Computed values

B1 RaS was studied in HISS+SOC, where its calculated energy gap equals 3.45 eV.
the Ca-Cu-Ag compound CaCu2Ag2 (I4/mmm, tetragonal) was studied in hybrid DFT (HSE06), where its calculated energy gap equals 0.00 eV.
2H-MoTe2 (+2.25% [1-100] uniaxial strain) was studied in hybrid DFT (HSE06), where its calculated energy gap equals 1.06 eV. In experiments on unstrained MoTe2 (P63/mmc), the band gap is 1.0 eV (single crystal, resistivity versus temperature).
Within GW (G0W0@HSE06), BaSr3S4 (P4/mmm) is found to have a calculated energy gap of 4.18 eV.
Rh2AlB2 (rhodium aluminum boride) (I4/mmm, tetragonal) was studied in DFT (r2SCAN), where its calculated energy gap equals 0.00 eV.
ScGe (scandium germanide) (Cmcm, orthorhombic) was studied in DFT (r2SCAN), where its calculated energy gap equals 0.00 eV.
Nb1 Pt1 S3 Se1 (Pm, monoclinic) was studied in GFN1-xTB (tight binding) (remark: doubtful: it relaxed to a cell whose proportions differ from the given one's by over 8%), where its calculated energy gap equals 0.00 eV.
B1 Cu1 Hg1 Se4 Zn1 (I-4, tetragonal) (in the CuZnHgBS4 lattice) was studied in hybrid DFT (HSE06), where its calculated energy gap equals 1.77 eV.
ordered In0.25Al0.75N (Pm, monoclinic) ((010)-plane biaxial strain: +1%) was studied in DFT-PBEsol, where its calculated energy gap equals 1.93 eV.
Within evGW@r²SCAN, chalcopyrite AgGaTe2 (-2.25% strain along the [110] axis, no transverse cell relaxation) is found to have a calculated energy gap of 1.41 eV. Measurements on unstrained AgGaTe2 (chalcopyrite, I-42d) find a band gap of 1.32 eV (298 K, direct).
Ag1 C2 F6 O6 Se2 (P-1, triclinic) was studied in HSE06+D3(BJ), where its calculated energy gap equals 0.00 eV.
Within hybrid DFT (HSE06), the Y-Ni-Al compound YNi4Al (Cmmm, orthorhombic) is found to have a calculated energy gap of 0.00 eV.
Within hybrid DFT (HSE06), Hf2NbV5S12 (hafnium niobium vanadium sulfide) (P1, triclinic) ((001)-plane biaxial strain: +3.6%) is found to have a calculated energy gap of 1.33 eV.
N2 O2 Pt1 (R-3m, rhombohedral) ((0001)-plane biaxial strain: +3%) was studied in HSE06+D3, where its calculated energy gap equals 2.94 eV.
Within GW (G0W0@r²SCAN), B1 C4 Cu1 N4 (P-43m, cubic) ((001)-plane biaxial strain: -1.6%) is found to have a calculated energy gap of 5.13 eV.
Within hybrid DFT (HSE06), ScAuC2 (Amm2) is found to have a calculated energy gap of 0.00 eV.
the Ta-Sn-Pb compound Ta9Sn2Pb (C2/m, monoclinic) ((100)-plane biaxial strain: -3.6%) was studied in SCAN+rVV10, where its calculated energy gap equals 0.00 eV.
TiSe2 (titanium selenide) (Fd-3m, cubic) was studied in hybrid DFT (HSE06), where its calculated energy gap equals 0.00 eV. In experiments on TiSe2 (1T, normal state (1x1x1), P-3m1), the band gap is 0.08 eV (300 K, ARPES).
Within DFT (r2SCAN), LaN (lanthanum nitride) (P63/mmc, hexagonal) is found to have a calculated energy gap of 0.63 eV.
Within hybrid DFT (HSE06), Cd6 S5 Te1 (Cm, monoclinic) is found to have a calculated energy gap of 1.16 eV.
KAuS2 (P4/mbm) was studied in DFT (LDA), where its calculated energy gap equals 0.98 eV.
Within OFR2, ordered Ga0.5Al0.5BN2 (Amm2, orthorhombic) ((001)-plane biaxial strain: -1.6%) is found to have a calculated energy gap of 3.03 eV.
MgZn3S4 (R3m) was studied in hybrid DFT (HSE06), where its calculated energy gap equals 3.42 eV. Measurements on Zn0.75Mg0.25S (alloy, P63mc) find a band gap of 3.95 eV (film, 300 K, optical transmission).
Within MS2, the Ti-Co-In compound TiCo2In (Fm-3m, cubic) is found to have a calculated energy gap of 0.00 eV.
Within PBEsol+D3(BJ), B1 Ga2 P3 (P3m1, trigonal) ((0001)-plane biaxial strain: -2.25%) is found to have a calculated energy gap of 0.62 eV.
CsBiTe2 (cesium bismuth telluride) (R3m, rhombohedral) was studied in DFT-PBEsol, where its calculated energy gap equals 1.03 eV.
BaCa3Zn4Ge4 (C2/m) was studied in r²SCAN+SOC, where its calculated energy gap equals 0.00 eV.
Within hybrid DFT (HSE06), the Sc-Hf-Cu compound Sc2HfCu (P4/mmm, tetragonal) (-0.5% [001] uniaxial strain) is found to have a calculated energy gap of 0.00 eV.
the Pt-Ni-Ga compound PtNi2Ga (P4/mmm, tetragonal) was studied in mBEEF, where its calculated energy gap equals 0.00 eV.
Within rSCAN, the Ti-Ir-Bi compound TiIrBi (F-43m, cubic) (under 2 GPa pressure) is found to have a calculated energy gap of 1.04 eV.
Al2 Ga3 N2 P3 (R3m, rhombohedral) was studied in HSE12s, where its calculated energy gap equals 0.00 eV.
Al4P3As (P-4m2) was studied in TASK, where its calculated energy gap equals 2.26 eV.